First-principles data

compound	symmetry	method	remark	result	expt.
tetragonal ScPd9Al2	No. 123	DFT (r2SCAN)	-	calculated band gap 0.00 eV	-
cubic SrLaAgGe	No. 216	DFT (r2SCAN)	-	closest La–Ag contact distance 3.30 Å; closest Sr–Ag contact distance 3.30 Å; closest Sr–Ge contact distance 3.30 Å	-
tetragonal ScMgHfFe	No. 99	DFT (r2SCAN)	-	C11 156 GPa; C12 30.8 GPa; C13 58.3 GPa; C33 69.5 GPa; C44 54.7 GPa; C66 23.6 GPa	-
tetragonal Fr3MgH5	No. 140	r²SCAN+rVV10 shifted to the HSE06 gap	-	long-wavelength limit of the optical refractive index n∞ 1.79; high-frequency dielectric constant 3.20; refractive index at 589 nm 1.84; static electronic birefringence 0.007; birefringence value (Δn) at λ = 589 nm 0.010; Abbe number Vd 19	-
tetragonal PN4H8I	No. 125	r²SCAN+rVV10	-	volume 12.0 Å3/atom	volume 12.34 Å³/atom (diffraction)
monoclinic Li4MgSeO6	No. 5	r²SCAN + SOC	-	SOC-induced valence-band spin splitting 0.00 meV; energy separation of the spin-split conduction bands 0.00 meV	-
orthorhombic Pr3Co3Ga	No. 63	DFT (r2SCAN)	-	C44 17.2 GPa; C55 11.4 GPa; C66 20.7 GPa	-
CoPd2O6	P-31m	r²SCAN+U+rVV10	-	cobalt 3d occupation number per atom 6.9; cobalt 3d band centre (filled states only, valence band top at zero) -3.54 eV; palladium 4d occupation number per atom 7.8; palladium 4d band centre (filled states only, valence band top at zero) -3.59 eV; oxygen 2p occupation number per atom 4.7; oxygen 2p band centre (filled states only, valence band top at zero) -3.20 eV	-
tetragonal Sc2VRu5B2	No. 127	DFT (r2SCAN)	-	K0 239 GPa	-
trigonal MoPd2Au2	No. 164	DFT (r2SCAN)	-	C11 250 GPa; C12 209 GPa; C13 113 GPa; C33 232 GPa; C44 22.4 GPa; C14 -6.6 GPa	-
monoclinic Li2TcO3	No. 15	DFT (r2SCAN)	-	effective hole mass along a direction tilted 3° from the normal to the b–c plane 3.9 m0; hole band mass in a direction inclined at 3° to [001] 9.5 m0	-
orthorhombic LaMg2Ga6	No. 71	DFT (r2SCAN)	-	modulus of rigidity 34.5 GPa; E-modulus 87.8 GPa; transverse contraction ratio 0.27; volumetric mass density 5.45 g cm⁻³; B 64.0 GPa; universal anisotropic index 0.43	-
MoSi2-type Hf2Cu	I4/mmm	DFT (r2SCAN)	metallic, and in good metals electrons carry most of the heat	electronic thermal conductivity κe at 300 K estimated using the Wiedemann-Franz law 24 W/(m K); ratio of bulk modulus to shear modulus 2.09; longitudinal speed of sound 4.06 km s⁻¹; transverse sound velocity 2.19 km s⁻¹; mean sound velocity vm 2.45 km s⁻¹; Debye temperature (ΘD) 276 K; minimum lattice contribution to the thermal conductivity 0.67 W/(m K)	-
tetragonal La5Mg4Ga4	No. 87	DFT (r2SCAN)	-	μ_0M_s 0.076 T; spin polarization at EF 31 %	-
LaY3Co	C2/m	DFT (r2SCAN)	-	heat of formation -0.03 eV atom⁻¹	-
Y6MgRu5	Immm	DFT (r2SCAN)	-	ε1 at 633 nm -3.6; ε2 at 633 nm 14	-
hexagonal NbV2	No. 194	DFT (r2SCAN)	-	ε1 at 633 nm 2.7; ε2 at 633 nm 40	-
monoclinic CuFeV2O7	No. 5	r²SCAN+U	-	me* (24° from [101]) 4.9 m0; effective electron mass in the b direction 12 m0; me* (5° from [10−1]) 15 m0	-
monoclinic CsAc(CO3)2	No. 15	DFT (r2SCAN)	-	mean atoms-in-molecules (AIM) charge on Cs 0.90 e; mean atoms-in-molecules (AIM) charge on Ac 2.44 e; mean atoms-in-molecules (AIM) charge on C 2.35 e; mean atoms-in-molecules (AIM) charge on O -1.34 e	-
hexagonal TmNi2Al3	No. 191	DFT (r2SCAN)	-	Drude plasma energy ħΩ_p 4.07 eV; rms Fermi velocity ⟨v_F²⟩^(1/2) 5.17 ×10⁵ m/s; ρ0 × λ 17.1 ×10⁻¹⁶ Ω m²; lowest Drude plasma frequency 3.64 eV; largest principal value of ωp 4.82 eV; ρλ along the most favorable axis 13.7 ×10⁻¹⁶ Ω m²	-
BaCa3Ni	Pmn21	r²SCAN+rVV10	-	imaginary dielectric function ε2 (interband only) at 3 eV 3.6; imaginary dielectric function ε2 (interband only) at 5 eV 1.9	-
hexagonal LaMgAl11O19	No. 186	DFT (r2SCAN)	-	VB1–VB2 splitting 0.01 eV	-
monoclinic ordered Cs0.5Rb0.5BiO2	No. 5	DFT (r2SCAN)	-	magnitude of CQ(Rb) 17.6 MHz; highest zero-field quadrupole resonance frequency of the Rb nuclei 9.34 MHz	-
rhombohedral PaVCo2H6	No. 166	DFT (r2SCAN)	-	cobalt 3d occupation number per atom 7.8; barycentre of the filled part of the Co 3d band referenced to the Fermi energy -2.34 eV; hydrogen 1s occupation number per atom 1.1; barycentre of the filled part of the H 1s band referenced to the Fermi energy -6.29 eV	-
rhombohedral Ca2PbTeO6	No. 146	DFT (r2SCAN)	-	in-plane (ab) electron effective mass 0.93 m0; electron effective mass me* along the c direction 0.90 m0	-
tetragonal V4RuIr5	No. 123	DFT (r2SCAN)	-	magnetization M 0.00 μB per atom	-
tetragonal Na4PdPtH4	No. 123	DFT (r2SCAN)	-	ε1 at 633 nm -5.0; ε2 at 633 nm 8.9	-
trigonal Sc3MgIr8	No. 156	DFT (r2SCAN)	-	scandium 3d occupation number per atom 1.8; barycentre of the filled part of the Sc 3d band referenced to the Fermi energy -2.63 eV; iridium 5d occupation number per atom 8.0; barycentre of the filled part of the Ir 5d band referenced to the Fermi energy -3.48 eV	-
triclinic Fe9Ga7O24	No. 1	r²SCAN+U	-	K0 192 GPa	-
SrZnAl3	Cmcm	DFT (r2SCAN)	-	CIELAB lightness L* 80; a* coordinate in CIELAB color space 3; yellowness (b*) -3; C* 4	-
rhombohedral ordered MnFe2Ge0.5Si0.5	No. 166	DFT (r2SCAN)	-	EFG tensor eigenvalue Vzz for Mn 0.78 ×10²¹ V/m²; Mn-site field-gradient asymmetry parameter 0.64; magnitude of CQ(Mn) 6.24 MHz; highest zero-field quadrupole resonance frequency of the Mn nuclei 1.75 MHz; EFG tensor eigenvalue Vzz for Ge -1.07 ×10²¹ V/m²; Ge-site field-gradient asymmetry parameter 0.99	-
La2PtCuZn4	Amm2	DFT (r2SCAN)	-	imaginary dielectric function ε2 (interband only) at 3 eV 11; imaginary dielectric function ε2 (interband only) at 5 eV 6.9	-